DFT results

## Sn5Ge3 (space group Cm), Cm order with 75% unlike pairs
PBEsol results
heat of formation: 0.05 eV atom⁻¹

## In2SrP2 (space group P6_3/mmc, no. 194), [0001] axis strained uniaxially by +3%
PBEsol results
V/N: 26.2 A^3/atom
measured: unstrained In2SrP2 (P63/mmc): volume = 25.86 Å³/atom (90 K, diffraction)